1. La2IClO6 [P21/c, no. 14], element: I: a learned potential, harmonic, on a structure that the potential relaxed and DFT didn't lowest zone-center optical phonon frequency (MLIP, imaginary shown as negative) 48 cm⁻¹, highest Γ-point phonon frequency without LO-TO splitting (machine-learning potential) 764 cm⁻¹, MLIP-predicted frequency of the softest cell-doubling mode (negative for an unstable mode) 8 cm⁻¹, maximum phonon frequency (machine-learning potential) 785 cm⁻¹
2. lithium nitridotungstate [P42/nmc, no. 137]: DFT-r2SCAN magnetic moment 0.0 μB per atom
3. Sr2(BN2)(N3) [R-3m, no. 166]: DFT-r2SCAN magnetic moment 0.0 μB per atom
4. Sc(CN2)F [Pmmm, no. 47]: r²SCAN, of the electrons alone, at long wavelengths refractive index n 1.901, birefringence 0.743
5. Rb2PbSb4Te8 [P2/m, no. 10]: DFT-r2SCAN electronic part of the relative permittivity (εel) 15.92
6. thorium dioxide [Fm-3m, no. 225]: r²SCAN+rVV10 magnetic moment 0.0 μB per atom
7. AlSCl [Pnma, no. 62]: r²SCAN+rVV10 highest zone-centre vibrational wavenumber excluding the longitudinal-optical (LO) shift 593 cm⁻¹, wavenumber of the most intense Raman band 349 cm⁻¹, scattering efficiency S of the strongest band at Raman shifts above 50 cm⁻¹ 234.1 10⁻⁹ per cm and steradian, Raman efficiency summed over all non-longitudinal modes above 50 cm⁻¹ 602.5 10⁻⁹ per cm and steradian, area fraction of the most intense Raman band among all bands above 50 cm⁻¹ (excluding longitudinal modes) 39 %
8. KLiTe [P4/nmm, no. 129]: DFT-HSE06 volume 30 Å3/atom [measured: volume = 30.12 Å³/atom (diffraction)]
9. TlNbOF4 [P21/c, no. 14]: HSE06, on the structure from r²SCAN+rVV10, of the electrons alone, at long wavelengths n_HSE06 1.696, Δn (HSE06) 0.068
10. silver aluminum selenide [P-4m2, no. 115]: r²SCAN+rVV10 calculated EP at the smallest direct gap 3.90 eV, calculated absorption onset relative to the band gap 0.10 eV
11. Rh3CdIn2 [P-3m1, no. 164]: DFT-r2SCAN ΔHf -0.5 eV per atom
12. Y2NbRu3 [R-3m, no. 166]: DFT-r2SCAN ρ 8.49 g/cc, energy above the convex hull of competing phases 14 meV/atom, E_coh 5.95 eV per atom, DOS at EF 0.66 per eV per atom
13. IrPSe [Pmn21, no. 31]: DFT-HSE06 calculated VBM–CBM gap 1.5 eV
14. (HF)3(NF3) [P1, no. 1]: HSE06+D3 volume 14 Å3/atom
15. sodium tetrafluoroaluminate [R-3m, no. 166]: DFT-r2SCAN volume 13 Å3/atom [measured: NaAlF4 (Cmcm): volume = 11.86 Å³/atom (293 K, diffraction)]
16. LiPb2Br5 [Pbam]: r²SCAN+rVV10 ΔHf -1.2 eV per atom